PBE predicts that Ta2GeTe (Imm2) has a volume of 20 Å³/atom.

MACE-MPA-0 (machine-learned potential) gives LuNbO2Se2 (P-4m2) a volume of 21 Å³/atom.

Experiment gives unstrained LaNi5 (P6/mmm) a volume of 14.42 Å³/atom (diffraction). CHGNet 0.3.0 (machine-learned potential) predicts that CaCu5-type LaNi5 ((0001)-plane biaxial strain: -0.5%) has a volume of 14 Å³/atom.

SevenNet-0+D3(BJ) (machine-learned potential) predicts that MgO6Sn5 (P4mm) has a volume of 17 Å³/atom.

PBEsol predicts that KLaO6TiZr (I-4) ((001)-plane biaxial strain: +3%) has a volume of 13 Å³/atom.

EAM (force field) gives CoNi2Cu (P2/m) (-1.2% biaxial strain in the (010) plane) a volume of 11 Å³/atom.

MACE-MPA-0 (machine-learned potential) gives Mg2ScTa (Pmm2) ((001)-plane biaxial strain: -2%) a volume of 20 Å³/atom.

PBEsol predicts that CdN2Sn (P3m1) (external pressure of 3 GPa) has a volume of 16 Å³/atom.